{"formula": "Zr3TiN4", "sg": "Pm-3m, no. 221", "xc": "DFT-r2SCAN", "D(E) averaged from about 0.4 eV below to about 0.4 eV above EF [states/eV per atom]": 0.381}
{"formula": "wurtzite CdS", "sg": "P63mc", "case": "(10-10) surface, 14.5 Å film", "xc": "vdW-DF2", "E_vac − E_CBM [eV]": 4.80, "lab value": "CdS (P63mc): electron affinity 4.5 eV (approximate value)"}
{"formula": "TlI (thallium iodide)", "sg": "I4/mmm, no. 139", "case": "Cd-for-Tl substitution, under +1% of biaxial strain in the (001) plane, 1 in 16", "xc": "DFT-PBE", "unit-cell parameter a [angstrom]": 5.089, "c-axis lattice parameter [angstrom]": 7.062, "average nearest-neighbor distance at the 6-coordinate dopant site [angstrom]": 3.454, "change in cell volume per atom [%]": -0.701}
{"formula": "BN (boron nitride)", "sg": "P-6m2, no. 187", "case": "neutral N vacancy defect (site 2 of 2), 48-atom cell", "xc": "rev-vdW-DF2", "mean outward displacement of first-shell atoms from the defect site [angstrom]": -0.106, "largest atomic shift in the host crystal [angstrom]": 0.106}
{"formula": "Mo", "sg": "Im-3m", "case": "Re substituting for Mo, 12.5% Re", "xc": "MS2", "D(E) averaged from about 0.4 eV below to about 0.4 eV above EF [states/eV per atom]": 0.699}
{"formula": "zinc-blende SiGe", "sg": "F-43m", "case": "(110) surface, 21.8 Å film, hydrogen-capped", "xc": "DFT-PBE", "excess energy per unit surface area vs. the bulk and free H2 molecules [J/m²]": 0.273}
{"formula": "BeCdZn2S4", "sg": "P3m1", "case": "neutral Cd vacancy, 32-atom cell, from the pure elements", "xc": "vdW-DF-C09", "remark": "doubtful: it includes the strain energy of another functional's geometry", "defect formation enthalpy ΔHf [eV]": 2.73}
{"formula": "Ti2GeSi3(100)", "sg": "C2, no. 5", "case": "8.5 Å film", "xc": "vdW-DF-C09", "vacuum work function [eV]": 4.16}
{"formula": "MgMnGe", "sg": "P4/nmm", "case": "(100) surface, 3.9 Å film", "xc": "vdW-DF-C09", "vacuum work function [eV]": 3.88}
{"formula": "3R-tantalum disulfide", "sg": "R3m, no. 160", "xc": "PBE+D3(BJ)", "unit-cell parameter a [angstrom]": 3.300, "c-axis lattice parameter [angstrom]": 17.87, "crystal density [g cm⁻³]": 7.247, "nearest-neighbor distance averaged over all atoms [angstrom]": 2.466, "average interlayer spacing [angstrom]": 5.956, "lab value": "a = 3.32, c = 17.94 Å (3-layer polytype, powder X-ray diffraction); TaS2 (hexagonal): density 6.86 g/cm³ (298 K)"}
{"formula": "Fe3NiB2(110)", "sg": "Fmm2, no. 42", "case": "5.4 Å film", "xc": "DFT-PBEsol", "net magnetic moment μ [μ_B/atom]": 1.14}
{"formula": "ZrRuN2(11-20)", "sg": "R-3m, no. 166", "case": "6.6 Å film", "xc": "DFT-PBE", "specific surface energy [J/m²]": 2.56}